Computed values

S3Sc2 (Fddd), Ta_Sc (site 2 of 2), 6.25% Ta | DFT (r2SCAN) | lattice parameter a: 7.354 Å | lattice parameter b: 10.34 Å | lattice constant c: 22.06 Å | mean dopant-site bond length (CN = 6): 2.496 Å | change in cell volume per atom: -1.864 %
Ir3Zn (Imm2) | DFT (PBEsol) | lattice parameter a: 2.718 Å | lattice parameter b: 8.688 Å | lattice constant c: 4.698 Å | volumetric mass density: 19.22 g/cc | mean distance to the closest neighbouring atom: 2.632 Å | min. internuclear distance: 2.623 Å
CoNi2Pd (P4/mmm), Al_Co, 1 in 8 | DFT (r2SCAN) | lattice parameter a: 2.592 Å | lattice constant c: 7.045 Å | mean dopant-site bond length (CN = 12): 2.517 Å | change in cell volume per atom: 0.604 %
CeGe2Pd2 (I4/mmm), In_Ge, 25% In | DFT (PBEsol) | lattice parameter a: 4.392 Å | lattice constant c: 9.985 Å | mean dopant-site bond length (CN = 5): 2.639 Å | change in cell volume per atom: 5.645 %
TiW (Pmmn) | DFT (r2SCAN) | lattice parameter a: 4.502 Å | lattice parameter b: 6.361 Å | lattice constant c: 9.035 Å
C8Nb3Ta4V (P2/m) | DFT (r2SCAN) | lattice parameter a: 6.281 Å | lattice parameter b: 3.144 Å | lattice constant c: 8.864 Å
GaSnTi4 (P-6m2), Al_Ga, 1 in 6 | DFT (r2SCAN) | lattice parameter a: 4.625 Å | lattice constant c: 5.558 Å | mean dopant-site bond length (CN = 11): 2.879 Å | change in cell volume per atom: 0.225 %
Ta2Se (P4/nmm), Gd substituting for Ta (14-fold site), 1 in 16 | rVV10 (remark: doubtful) | lattice parameter a: 3.424 Å | lattice constant c: 10.26 Å | mean dopant-site bond length (CN = 14): 3.113 Å | change in cell volume per atom: 1.474 %
SrAl2Ge2O8 (P-3) | hybrid DFT (HSE06) | lattice parameter a: 5.316 Å | lattice constant c: 7.793 Å | volumetric mass density: 3.611 g/cc | mean distance to the closest neighbouring atom: 1.795 Å | min. internuclear distance: 1.697 Å
RuCo4Al5 (P4/mmm) | DFT (r2SCAN) | lattice parameter a: 2.863 Å | lattice constant c: 14.28 Å | volumetric mass density: 6.691 g/cc | mean distance to the closest neighbouring atom: 2.466 Å | min. internuclear distance: 2.447 Å
Mg6AgAl (Fmmm) | DFT (PBEsol) (remark: doubtful: the k-mesh, or the interpolation on it, may be too coarse) | lattice parameter a: 6.104 Å | lattice parameter b: 6.139 Å | lattice constant c: 17.42 Å
Cl2F2PdRb2 (Pmm2), Cs_Rb (site 2 of 2), 1 in 8 | DFT (r2SCAN) | lattice parameter a: 3.967 Å | lattice parameter b: 6.845 Å | lattice constant c: 6.754 Å | mean dopant-site bond length (CN = 4): 3.028 Å | change in cell volume per atom: 1.715 %
BaHfN2 (P4/nmm) | DFT (r2SCAN) | lattice parameter a: 4.133 Å | lattice constant c: 8.389 Å; vs lab value: a = 4.128, c = 8.382 Å (powder, diffraction)
FeIr2NiTa2Zn2 (P-4m2), In_Zn, 1 in 8 | DFT (PBEsol) | lattice parameter a: 4.003 Å | lattice constant c: 6.942 Å | mean dopant-site bond length (CN = 12): 2.762 Å | change in cell volume per atom: 1.348 %
phi-AgIn2 (I4/mcm), Al substituting for In, 1 in 16 | DFT (r2SCAN) | lattice parameter a: 6.795 Å | lattice constant c: 5.770 Å | mean dopant-site bond length (CN = 15): 3.323 Å | change in cell volume per atom: -1.453 %
L12 FeNi3 | DFT (PBEsol) | lattice parameter a: 3.489 Å; vs lab value: a = 3.54 Å (L1_2)